DFT results

ZrNb2Pt [Ama2], at 6 GPa by PET-MAD-S 1.6 (machine-learned potential) → volume 17.5 Å³/atom
α-lead dioxide by SevenNet-0 (machine-learned potential) → volume 14.5 Å³/atom [experimental value: volume = 13.49 Å³/atom (diffraction)]
ordered Mg0.25Cd0.5Zn0.25Te [P-42m, #111] by hybrid DFT (HSE06) → volume 33.2 Å³/atom
Pt8Ni [I4/mmm, #139] by PET-OMat-S (machine-learned potential) → volume 15.1 Å³/atom
Pb5CdSe6 [P-3m1, #164], pressurized to 2 GPa by PET-MAD-S 1.6 (machine-learned potential) → volume 27.3 Å³/atom
SrMg2Sb2O8 [P-3] by hybrid DFT (HSE06) → volume 17.4 Å³/atom
TaMo [C2/m] by EAM (force field) → volume 16.7 Å³/atom
ordered Hg0.2Zn0.8S0.6Se0.4 [Imm2, #44] by hybrid DFT (HSE06) → volume 22.3 Å³/atom
Zn2OCl2 [Fddd, #70], +0.5% axial strain in the [001] direction by DFT-PBEsol → volume 16.6 Å³/atom
InGaO3 [Cmc21, #36], biaxially strained by -1% in the (010) plane by r2SCAN+D3(BJ) → volume 12.2 Å³/atom [experimental value: unstrained InGaO3 (P63/mmc): volume = 11.42 Å³/atom (diffraction)]
Na2HgSnSSe3 [Cm, #8] by PET-OMAD-S (machine-learned potential) → volume 26.7 Å³/atom
YRuO3 [Pnma, #62] by DFT-PBEsol → volume 11.2 Å³/atom
Pt4NiHg [P4/mmm, #123] by DFT (r2SCAN) → volume 15.3 Å³/atom
SrMnPb [P4/nmm, #129] by DFT-PBEsol (remark: not the ground state) → volume 27.8 Å³/atom
ordered Sn0.6Ge0.4 [Imm2, #44], -1% axial strain in the [001] direction by GFN1-xTB (tight binding) → volume 28.8 Å³/atom
Hg2SiSe4 [I-42m, #121] by MACE-MPA-0 (machine-learned potential) → volume 29.4 Å³/atom
Rb2GeBr2I2 [I4/mmm, #139], biaxially strained by +1% in the (001) plane by DFT-PBEsol → volume 38.7 Å³/atom
C8H2I4O4 [C2/m, #12] by rVV10 → volume 19.9 Å³/atom
Pd3Ag2Pb [Cmmm] by optB88-vdW → volume 17.8 Å³/atom
ordered Cs0.5Rb0.5CuS0.5Se0.5 [Amm2, #38] by DFT (r2SCAN) → volume 33.7 Å³/atom
Y4CSeS [Imma] by PET-MAD-S 1.6 (machine-learned potential) → volume 23.9 Å³/atom
MnAu4Mg3 [I4/mmm, #139] by DFT-PBEsol → volume 16.8 Å³/atom
Hf2Pd3Au4 [C2/m, #12], +1.6% axial strain in the [010] direction by PET-MAD-S 1.6 (machine-learned potential) → volume 16.9 Å³/atom
FeRh4AuGa2 [P4/mmm], -1.5% biaxial strain in the (001) plane by DFT (LDA) → volume 13.4 Å³/atom
CsKTeF6 [P312, #149] by PBEsol+D3 → volume 22.7 Å³/atom
Cd3Mg3SSe5 [P3m1, #156] by DFT-PBEsol → volume 26.6 Å³/atom
HfTiAu2Cu2In2 [I-4] by DFT-PBEsol → volume 17.2 Å³/atom
ZrPt7 [Fm-3m], -1.5% uniaxial strain along [111] by DFT-PBEsol → volume 15.4 Å³/atom
Ga7P2Bi2Sb3 [R3m, #160], pressurized to 4 GPa by PET-MAD-S 1.6 (machine-learned potential) → volume 25.5 Å³/atom
HgCd6Te7 [I-4m2, #119] by Stillinger-Weber (force field) → volume 33.9 Å³/atom
CaLaSe2 [P4/mmm, #123], biaxially strained by -0.75% in the (001) plane by r2SCAN+SOC → volume 27.1 Å³/atom
Mo5Pd [P4/mmm, #123] by PET-OMAD-S (machine-learned potential) → volume 15.3 Å³/atom